Ca2NbN3 [C2/c] by r2SCAN => atomic volume 15.4 Å3/atom
GaAlSb2 [R3m] by CAM-B3LYP => computed band gap 3.21 eV
hexagonal Y3AgZn3Si2 [P-62m, no. 189] by PET-OMat-S (machine-learned potential) => G_Hill 49.97 GPa, modulus of elasticity (Hill average) 124.5 GPa, stiffness matrix element C11 131.8 GPa, stiffness matrix element C12 38.86 GPa, stiffness matrix element C13 64.89 GPa, stiffness matrix element C33 139.6 GPa
trigonal ordered CuS0.25Se0.25Te0.5 [P3m1, no. 156], +3% equibiaxial strain in (10-10), other strain components zero by r2SCAN => near-Fermi-level density of states (DOS, window half-width ≈ 0.2 eV) 0.786 states/eV per atom, energy difference ΔE with respect to the unstrained lattice 17.68 meV atom⁻¹, mean in-plane stress (negative in compression) 4.051 GPa
tetragonal WRuNi2 [P4/mmm, no. 123] by HSE06 => atomic volume 12.4 Å3/atom
trigonal Ta4VC2N3 [P3m1, no. 156] by PBEsol => stiffness matrix element C33 847.8 GPa, stiffness matrix element C44 180.5 GPa, Poisson's ratio (Voigt–Reuss–Hill average) 0.233, longitudinal sound velocity v_l (polycrystalline) 6.808 km s⁻¹, polycrystalline transverse sound velocity 4.018 km s⁻¹, θ_D from elastic constants 605.8 K
monoclinic Na4H4TeS3 [Cm, no. 8] by BLYP+D3 => conduction-band effective mass 0.22 m₀
WAu5 [Cmmm] by OFR2 => atomic volume 16.9 Å3/atom
tetragonal ScHfAl [P4/nmm, no. 129] by r2SCAN => ρ_calc 6.295 g/cm³, nearest-neighbor distance averaged over all atoms 2.941 Å, lattice constant a 4.164 Å, unit cell dimension c 7.621 Å, average Al-site bond length (9 nearest neighbors) 2.960 Å
hexagonal ZrAuAl [P6_3/mmc, no. 194], -1.5% uniaxial deformation along [11-20] by PBEsol (remark: without LO-TO splitting) => highest optical phonon frequency at Γ 332 cm⁻¹
rhombohedral TiSe2 [R-3m, no. 166] by r2SCAN+rVV10+SOC => near-Fermi-level density of states (DOS, window half-width ≈ 0.2 eV) 0.227 states/eV per atom
Li2MgZnAs2 [P-4m2] by PBEsol (remark: doubtful) => mean electronic dielectric constant ε_∞ 10.02, directionally averaged long-wavelength refractive index 3.166
rhombohedral PbZn4S2Se3 [R3m, no. 160] by SG4 => computed direct band gap 1.174 eV
tetragonal Ta4AlW5 [P4/mmm, no. 123] by HISS+SOC => computed band gap 0.00 eV
RbSrCO3F [P-6m2] by r2SCAN (remark: without LO-TO splitting) => highest optical phonon frequency at Γ 1445 cm⁻¹
HfMnAu4 [C2/m], +4.5% shear strain between [010] and [100] by LDA (VWN) => net magnetization 0.70 μB/atom
Ba2CuAgCd2S5 [Cm], +0.75% biaxial strain in the (001) plane by PBEsol => energy difference ΔE with respect to the unstrained lattice 0.780 meV atom⁻¹, mean in-plane stress (negative in compression) 0.727 GPa
tetragonal ordered Sn0.5Ge0.25Si0.25 [P-4m2, no. 115], (001)-plane biaxial strain: -0.5% by PET-OMAD-S (machine-learned potential) => atomic volume 27.6 Å3/atom
MnCo [Pmma], -0.5% biaxial strain in the (001) plane by WC => near-Fermi-level density of states (DOS, window half-width ≈ 0.2 eV) 0.938 states/eV per atom, Fermi-surface average of v_F 2.880 10⁵ m/s
hexagonal PtNi5 [P-6m2, no. 187], (0001)-plane biaxial strain: -1.5% by MS-B86bl => near-Fermi-level density of states (DOS, window half-width ≈ 0.2 eV) 1.088 states/eV per atom, near-E_F spin polarization -69.01 %, largest atomic spin magnetic moment 0.863 μB, energy difference ΔE with respect to the unstrained lattice 3.338 meV atom⁻¹, mean in-plane stress (negative in compression) -5.353 GPa
monoclinic ordered Ge0.2Si0.8C [Cm, no. 8] by LDA (remark: doubtful: it includes the strain energy of another functional's geometry) => enthalpy of formation 0.63 eV per atom
tetragonal LaAg2Al2 [I4/mmm, no. 139], +2% uniaxial deformation along [110] by LDA => computed band gap 0.00 eV
CoPdAgIn [Pmmm], +3% shear strain between [001] and [010] by CHGNet 0.3.0 (machine-learned potential) (remark: doubtful: it relaxed to a cell whose proportions differ from the given one's by over 8%) => energy difference ΔE with respect to the unstrained lattice 2.160 meV atom⁻¹, shearing stress 1.373 GPa
CuGa3P2Te2 [P-4m2] by PET-MAD-S 1.6 (machine-learned potential) => bulk modulus B_0 63 GPa
rhombohedral ordered Mg0.5Hg0.5S0.75Se0.25 [R3m, no. 160] by HSE06 => lattice constant a 4.150 Å, unit cell dimension c 40.44 Å, ρ_calc 5.162 g/cm³, nearest-neighbor distance averaged over all atoms 2.509 Å, shortest Mg–neighbor distance in the first coordination shell 2.456 Å, distance from magnesium to the furthest atom in its first coordination sphere 2.587 Å
trigonal Ta2Ti2CN3 [P3m1, no. 156], at the lattice parameters of Ta2W2CN3 by HSE06 => near-Fermi-level density of states (DOS, window half-width ≈ 0.2 eV) 0.210 states/eV per atom, near-E_F spin polarization 55.77 %, largest atomic spin magnetic moment 0.621 μB
tetragonal HfO2 [P4_2/nmc, no. 137], P = 5 GPa by PBEsol => G_Hill 94.43 GPa, modulus of elasticity (Hill average) 249.6 GPa, stiffness matrix element C11 434.1 GPa, stiffness matrix element C12 265.2 GPa, stiffness matrix element C13 88.58 GPa; vs experimental value: HfO2 (P21/c) at ambient pressure: shear modulus 109.2 GPa (powder, sonic resonance at room temperature); HfO2 (monoclinic, P21/c) at ambient pressure: Young's modulus 240 GPa (298 K)
tetragonal Sc4P3Se [I4/mmm, no. 139] by HSE12s => computed band gap 0.00 eV
monoclinic ordered InTe0.5Se0.5 [Cm, no. 8], +2% uniaxial deformation along [010] by HSE06+D3 => lattice constant a 11.66 Å, b 4.305 Å, unit cell dimension c 5.250 Å, ρ_calc 5.787 g/cm³, nearest-neighbor distance averaged over all atoms 2.728 Å, shortest In–neighbor distance in the first coordination shell 2.678 Å
cubic Ti3W5 [Im-3m, no. 229] by PBEsol+DMFT => maximum long-time d-shell magnetic moment in the paramagnetic phase 0.150 μB, instantaneous d-shell moment (maximum over sites) 1.596 μB, m*/m_band 1.064
trigonal WVS3Se [P3m1, no. 156] by HSE06+D3(BJ) => net magnetization 0.17 μB/atom
orthorhombic Ag2CdTiSe2Te2 [Fmm2, no. 42] by r2SCAN (remark: without LO-TO splitting) => highest optical phonon frequency at Γ 315 cm⁻¹